DFT results

1. BeO [P42/mnm, no. 136]: HSE06 hybrid DFT calculated E_g (direct) 9.142 eV [experiment: BeO (P63mc): band gap = 10.6 eV]
2. ordered AlAs0.75Sb0.25 [I-42m, no. 121]: HSE06 hybrid DFT calculated E_g (direct) 1.797 eV
3. hexagonal Na3Sb, biaxially strained by -2% in the (0001) plane: DFT-LDA calculated E_g (direct) 0.538 eV [experiment: Na3Sb (hexagonal, Na3As type, P63/mmc): band gap = 1.1 eV (n-type)]
4. Nowotny–Juza LiZnAs, at 16 GPa: HSE06@PBE calculated E_g (direct) 2.639 eV [experiment: LiZnAs (F-43m) at ambient pressure: band gap = 1.51 eV]
5. B1 CaS, uniaxial strain ∥ [001]: +2.4%, transverse dimensions constant: GW (G₀W₀@PBE) calculated E_g (direct) 4.987 eV [experiment: unstrained CaS (Fm-3m): smallest direct gap = 5.3 eV]
6. wurtzite InN [P63mc, no. 186], biaxially strained by -0.8% in the (0001) plane: HSE06+D3(BJ) calculated E_g (direct) 0.721 eV [experiment: unstrained InN (P63mc): band gap = 0.7 eV (photoluminescence)]
7. matlockite-type BaFCl [P4/nmm, no. 129], at 3 GPa: HSE06@PBE calculated E_g (direct) 6.721 eV
8. α-GaN, under uniaxial strain of -3% in the [0001] direction: GW (G₀W₀@PBEsol) calculated E_g (direct) 3.217 eV [experiment: unstrained GaN (wurtzite, P63mc): band gap = 3.4 eV (optical)]
9. rock-salt BaS [Fm-3m], at 1 GPa: GW (G₀W₀@PBE) calculated E_g (direct) 3.557 eV [experiment: BaS (NaCl type, Fm-3m) at ambient pressure: smallest direct gap = 3.94 eV (single crystal, 2 K, direct gap at X point)]
10. SrFI [P4/nmm, no. 129], fixed BaFI cell: HSE06 hybrid DFT calculated E_g (direct) 5.205 eV
11. zinc-blende GaP [F-43m], -1% biaxial strain in the (001) plane: r2SCAN meta-GGA calculated E_g (direct) 2.399 eV [experiment: unstrained GaP (F-43m): smallest direct gap = 2.78 eV (298 K, at zone centre)]
12. CaAl2C2 [P-3m1, no. 164]: DFT (PBE) calculated E_g (direct) 1.867 eV
13. ordered Si0.5Ge0.5 [P-6m2, no. 187], biaxially strained by +2.4% in the (0001) plane: PBE0 calculated E_g (direct) 1.407 eV
14. zinc-blende InP [F-43m], -1% uniaxial strain along [111]: DFT (PBEsol) calculated E_g (direct) 0.529 eV [experiment: unstrained InP (F-43m): band gap = 1.35 eV (300 K)]
15. rock salt BaSe [Fm-3m, no. 225]: GW (G₀W₀@PBEsol) calculated E_g (direct) 3.275 eV [experiment: smallest direct gap = 3.66 eV (NaCl type, single crystal, 2 K, direct gap at X point)]
16. nordenskiöldine (CaB2SnO6): HSE06@PBE calculated E_g (direct) 6.140 eV
17. antiperovskite Sr3NSb [Pm-3m]: GW (G₀W₀@PBE) calculated E_g (direct) 0.511 eV [experiment: band gap = 1.15 eV (powder, diffuse reflectance)]
18. HAlO2 [Pmn21], +1.5% biaxial strain in the (001) plane: HSE06 hybrid DFT calculated E_g (direct) 7.649 eV
19. Sc2InN3 [I4/mmm, no. 139], biaxially strained by -0.75% in the (001) plane: PBE0 calculated E_g (direct) 2.311 eV
20. ordered Sc0.5Al0.5N [P-4m2, no. 115], biaxially strained by +0.75% in the (100) plane: GLLB-SC calculated E_g (direct) 5.240 eV
21. NaCl-type LiI, biaxially strained by -1.5% in the (001) plane: DFT (PBE) calculated E_g (direct) 4.544 eV [experiment: unstrained LiI (rock salt, Fm-3m): band gap = 6.1 eV (mostly low-temperature values)]
22. rhombohedral KNbO3 [R3m, no. 160], biaxially strained by -1.5% in the (0001) plane: GW (G₀W₀@PBE) calculated E_g (direct) 4.123 eV
23. tetragonal BaCu2S2, (001) in-plane biaxial strain of +3%, no out-of-plane cell relaxation: AM05 calculated E_g (direct) 0.301 eV [experiment: unstrained BaCu2S2 (α, Pnma): band gap = 2.3 eV]
24. c-BN, (001) in-plane biaxial strain of +2%, no out-of-plane cell relaxation: HSE06@PBE calculated E_g (direct) 10.21 eV [experiment: BN (hexagonal layered, P63/mmc): smallest direct gap = 6.36 eV (film, 300 K, photocurrent excitation spectroscopy)]
25. LaYO3 [P3m1, no. 156], at 1.5 GPa: WC calculated E_g (direct) 4.337 eV
26. SiC [P3m1]: DFT (PBEsol) calculated E_g (direct) 2.147 eV [experiment: SiC (3C, F-43m): smallest direct gap = 6.0 eV (298 K)]
27. SrMg2N2 [P-3m1, no. 164], biaxially strained by +0.8% in the (0001) plane: HSE06+D3(BJ) calculated E_g (direct) 2.897 eV
28. Cu2O [Pn-3m, no. 224], biaxially strained by -1.5% in the (001) plane: LDA (VWN) calculated E_g (direct) 0.555 eV [experiment: unstrained Cu2O (cuprite, Pn-3m): band gap = 2.17 eV]
29. soda niter (NaNO3): HSE06@PBE calculated E_g (direct) 5.479 eV
30. zinc blende CdS [F-43m, no. 216]: DFT (PBE) calculated E_g (direct) 1.038 eV [experiment: band gap = 2.4 eV (zincblende, 300 K, direct)]
31. Cs2AuSbCl6 [Fm-3m, no. 225]: HSE06 hybrid DFT calculated E_g (direct) 2.315 eV
32. α-KHF2: r2SCAN meta-GGA calculated E_g (direct) 8.017 eV